Computed values

## Mg5In3 (Fmmm, #69)
optB86b-vdW results
D_calc: 4.26 g/cc
energy above the convex hull of competing phases: 4 meV/atom
total density of states (TDOS) at EF: 0.38 per eV per atom

## LaRhGa4 (Cmcm, #63)
r2SCAN results
net magnetic moment μ: 0.0 μ_B/atom

## PaAs2 (P4/nmm, #129)
rev-vdW-DF2 results
D_calc: 9.72 g/cc
energy above the convex hull of competing phases: -118 meV/atom
total density of states (TDOS) at EF: 0.66 per eV per atom

## Ti6Ga2C (P4/mmm, #123)
r2SCAN results
spectral bandwidth of optical hyperbolicity: 0.00 eV
chroma C*: 2
lightness index L*: 77
CIELAB a*: -2
b*: 1
smallest eigenvalue of the plasma frequency tensor: 2.65 eV

## kesterite-type Ag2ZnGeS4
r²SCAN+rVV10 results
lattice contribution to the thermal conductivity at 300 K, maximized over direction (Boltzmann equation, r2SCAN functional): 0.74 W/m·K

## CaZnSn2As4 (I-4)
r²SCAN+rVV10 results
formation energy per atom: -0.3 eV/atom

## La3Bi2Se(10-12) surface (P-3m1, #164)
PBEsol results
electron work function: 3.3 eV

## Ba2YTaO6 (Fm-3m)
r2SCAN results
calculated Eg^dir: 4.00 eV
measured: band gap = 4.6 eV (powder, diffuse reflectance)

## Sr3BiO (Pm-3m, #221)
r²SCAN+rVV10 results
net magnetic moment μ: 0.0 μ_B/atom

## BaCeN2(21-30) surface (P6_3/mmc, #194)
r2SCAN results
surface energy: 0.8 J/m2

## MgIn2GeN4 (Pmn2_1, #31)
r²SCAN+rVV10 results
mean atomic volume: 13 Å³/atom

## Y4Zr3O12 (P-1, #2)
Boltzmann equation in r²SCAN results
coherence fraction κC/(κP + κC) at 300 K from r2SCAN BTE calculations: 9.13 %
r2SCAN Boltzmann-transport lattice thermal conductivity anisotropy (highest/lowest direction) at 300 K: 1.37
lattice contribution to the thermal conductivity along the least conducting axis at 300 K, calculated by solving the BTE with the r²SCAN functional: 5.38 W/m·K
⟨Γ/ω⟩ (phonon BTE, r2SCAN, 300 K): 2.10 %
orientationally averaged κ_lat at 300 K from r2SCAN: 6.37 W/m·K